* HC2N3(110) surface (Cmc2_1), slab thickness = 3.9 Å: r2SCAN ionization energy 6.64 eV
* HfPt2S6 (R-3), sheet, 1 layer: HSE06+D3 ionization energy 6.80 eV
* In2B2As3Sb(010) surface (Cm), slab thickness = 7.4 Å: optB88-vdW ionization energy 4.75 eV
* ZrO2 (zirconium oxide) (C2/m), (010) slab, slab thickness = 16.3 Å: HSE06 ionization energy 7.48 eV
* BiSb5SeTe8 (Cm), atomically thin sheet, 1-layer slab: LDA (remark: doubtful) ionization energy 5.16 eV
* CuGeO3 (copper metagermanate), atomically thin sheet: r2SCAN+rVV10 ionization energy 6.91 eV
* Al2Si2O7(010) surface (P2_1/c), slab thickness = 14.0 Å: r2SCAN ionization energy 8.21 eV
* CdHgZn3Te5(11-20) surface (R3m), slab thickness = 8.8 Å: HSE06 ionization energy 5.68 eV
* SrTaF7(010) surface (P2_1/m), slab thickness = 7.2 Å: r2SCAN ionization energy 9.80 eV
* RbCaCl3 (rubidium calcium trichloride) (I4/mcm), (100) slab, slab thickness = 14.7 Å: HSE06 ionization energy 7.99 eV
* Ni4ZnO5, (001)-oriented slab, thickness ≈ 7 Å, indexed as {110} in the underlying cubic cell, Mn substituted for the outermost Ni: PBEsol+U ionization energy 4.12 eV
* PtSnMoS6 (P312), atomically thin sheet, 2 layers thick: r2SCAN+rVV10 (remark: doubtful: the cells may differ in a second way, such as a distortion that only some of them made, so their differences needn't come from the stated change) ionization energy 5.89 eV
* In3PAs2(100) surface (Imm2), slab thickness = 8.5 Å: LAK ionization energy 5.33 eV
* BeHg5Te6(010) surface (Cm), slab thickness = 13.5 Å: r2SCAN ionization energy 5.13 eV
* In4P3As, (11-20)-oriented slab, thickness ≈ 10 Å, indexed as {110} in the underlying cubic cell, N substituted for the outermost As: HSE06 ionization energy 5.48 eV
* BaPbCl4(101) surface (P4/mmm), slab thickness = 12.2 Å: rSCAN ionization energy 7.34 eV
* RbHgBiBr6(11-20) surface (P312), slab thickness = 3.7 Å: PBEsol ionization energy 6.46 eV
* In2Al2N3P(11-20) surface (P3m1), slab thickness = 6.8 Å: r2SCAN ionization energy 5.06 eV
* Ba2Se3(010) surface (P-1), slab thickness = 19.6 Å: r2SCAN ionization energy 3.54 eV
* FeNb2O6 (ferrous niobate) (C2/m), (010) slab, slab thickness = 5.6 Å: r2SCAN+rVV10 ionization energy 3.65 eV
* HfPtS4 (C2/m), sheet, 1 layer: HSE06+D3(BJ) ionization energy 6.73 eV
* Sr5Se4Te (I4/m), (001) surface, 9.4 Å film: BEEF-vdW ionization energy 4.74 eV
* Na2BaSiSe4 (I-42m), (100) surface, 11.1 Å film: AM05 ionization energy 5.37 eV
* KLi2As (Pmmn), (100) surface, 8.9 Å film: LDA ionization energy 3.76 eV
* Li2Ba2ZrS5(010) surface (C2/m), slab thickness = 4.0 Å: HISS+SOC ionization energy 6.30 eV
* LaAs2 (P21/c), (001) surface, 10.2 Å film: HSE06 ionization energy 3.79 eV
* CdHg2Zn2Se5(010) surface (Imm2), slab thickness = 8.3 Å: HISS ionization energy 6.21 eV
* LuHOSe(100) surface (P2_1/m), slab thickness = 10.1 Å: PBEsol ionization energy 5.17 eV
* CaZn2P2(10-11) surface (P-3m1), slab thickness = 12.3 Å: LDA ionization energy 4.99 eV; vs observed: CaZn2P2 (P-3m1): ionisation energy 5 eV (powder, photoelectron yield spectroscopy)
* K2SCl4Br2 (I4/m), (101) surface, 17.0 Å film: HSE06 ionization energy 6.65 eV
* RbSnCl2I (P-1), (110) surface, 4.6 Å film: r2SCAN ionization energy 6.33 eV
* RbCa2Cl5 (Immm), (100) surface, 4.2 Å film: HSE06 ionization energy 7.55 eV